Simulation summary

We ran DFT-LDA on MgZnO2 (P3m1) (+3% (0001) biaxial strain, out-of-plane dimension fixed) and found that its computed direct gap E_g,dir is 1.701 eV. Experiment gives MgZnO2 (alloy, P63mc) a band gap of 4.5 eV (film).
When B-Ta2O5 (shear strain of +6.75% between the [001] and [010] directions) is calculated with HSE06@PBE, the computed direct gap E_g,dir is 5.140 eV. Experimentally, unstrained Ta2O5 (Amm2) has a band gap of 4.0 eV (powder, diffuse reflectance).
When Ga4TeSeS2 (P3m1) is calculated with r2SCAN+D3(BJ), the computed direct gap E_g,dir is 0.470 eV.
When Mo2SeTe3 (P3m1) (uniaxial [0001] strain of -0.8%) is calculated with rev-vdW-DF2, the computed direct gap E_g,dir is 0.838 eV.
When O1-NiO2 (+1% (0001) biaxial strain) is calculated with PBE+D3(BJ), the computed direct gap E_g,dir is 0.969 eV.
When MgGa2GeN4 (I-4) (-0.75% (001) biaxial strain) is calculated with HSE06@PBE, the computed direct gap E_g,dir is 3.303 eV.
When Zr3Si3N8 (C2) is calculated with revPBE, the computed direct gap E_g,dir is 1.630 eV.
We ran HSE06@PBE on Cd6S5Se (Cm) and found that its computed direct gap E_g,dir is 1.905 eV.
We ran PBE0 on Cd4SSe2Te (P3m1) and found that its computed direct gap E_g,dir is 1.607 eV.
We ran HSE06 hybrid DFT on a 2D sheet of SnGeSb4Te8 (in-plane ε_xx = ε_yy = +4%) and found that its computed direct gap E_g,dir is 0.908 eV.
When cubic BaTiO3 is calculated with LAK, the computed direct gap E_g,dir is 2.436 eV. When it is measured, the band gap is 3.41 eV (thermal gap from high-temperature equilibrium conductivity (above 600 C), conductivity minimum vs PO2).
We ran PBE0@PBE on W2Mo2SSe7 (P3m1) (-1.6% (0001) biaxial strain) and found that its computed direct gap E_g,dir is 2.361 eV.
We ran LAK on Pb7S4Se3 (R-3m) and found that its computed direct gap E_g,dir is 0.910 eV.
When GeSe2 (I-42d) is calculated with HSE06@PBE, the computed direct gap E_g,dir is 2.489 eV. Measurements on GeSe2 (P21/c) find a band gap of 2.5 eV (crystalline).
We ran HSE06@PBE on KBiHf2O6 (Pmm2) (uniaxial [010] strain of -3%) and found that its computed direct gap E_g,dir is 5.052 eV.
When Mg7ZnO8 (P2/m) (-1.5% (010) biaxial strain) is calculated with PW91, the computed direct gap E_g,dir is 3.815 eV.
When In2AlP3 (I-4m2) is calculated with DFT (PBE), the computed direct gap E_g,dir is 1.405 eV.
We ran DFT-LDA on Al3As2Sb (P3m1) (+0.75% uniaxial strain along [1-100]) and found that its computed direct gap E_g,dir is 0.294 eV.
When a 2D sheet of GeBi2Se2Te2 is calculated with HSE06 hybrid DFT (remark: doubtful: the step to a band edge, which was taken from another method's bands, may not hold here), the computed direct gap E_g,dir is 0.625 eV.
We ran HSE06@PBE on Ba2LaNbO6 (C2/m) (-2.4% biaxial strain in the (001) plane) and found that its computed direct gap E_g,dir is 5.131 eV.
When MgZnCl4 (P2/m) is calculated with DFT-LDA, the computed direct gap E_g,dir is 3.964 eV.
When HfSi2O6 (C222) (at 12 GPa) is calculated with DFT-LDA, the computed direct gap E_g,dir is 4.609 eV.
When 2H-AgGaO2 (P63/mmc) is calculated with HSE06@PBE, the computed direct gap E_g,dir is 3.200 eV. In experiments on AgGaO2 (Pna21), the band gap is 2.2 eV (powder).
When Pb2SSe (P4/nmm) is calculated with HSE06 hybrid DFT, the computed direct gap E_g,dir is 0.780 eV. Experiment gives PbS0.5Se0.5 (alloy, Fm-3m) a band gap of 0.33 eV (300 K).
When W3MoS8 (P-6m2) (-1.5% (0001) biaxial strain) is calculated with PBE0@PBE, the computed direct gap E_g,dir is 3.097 eV. Measurements on Mo0.25W0.75S2 (alloy, P63/mmc) find a band gap of 2.27 eV (1 layer, 300 K, scanning tunnelling spectroscopy).
We ran DFT (PBE) on 3C-SiC (F-43m) (+2.25% (110) biaxial strain, out-of-plane dimension fixed) and found that its computed direct gap E_g,dir is 4.268 eV. As measured, unstrained SiC (cubic, F-43m) has a smallest direct gap of 6.0 eV (300 K).
When rutile SnO2 (shear strain of +2.4% between the [001] and [100] directions) is calculated with GW (G₀W₀@PBE), the computed direct gap E_g,dir is 2.270 eV. In the lab, unstrained SnO2 (tetragonal, P42/mnm) shows a band gap of 3.6 eV.
We ran HSE06@PBE on alpha-Zn3P2 (P42/nmc) and found that its computed direct gap E_g,dir is 1.018 eV. In experiments on it, the band gap is 1.5 eV.
We ran r2SCAN meta-GGA on Sc4In3N7 (C2/m) (uniaxial [010] strain of +2%) and found that its computed direct gap E_g,dir is 2.002 eV.
When Sc2HfSiO7 (Cm) is calculated with RPBE, the computed direct gap E_g,dir is 4.642 eV.
When W2Mo2S7Se (P3m1) is calculated with HSE06@PBE, the computed direct gap E_g,dir is 1.668 eV.
We ran PBEsol+D3(BJ) on Mg2HgSeTe2 (I-4m2) and found that its computed direct gap E_g,dir is 0.884 eV.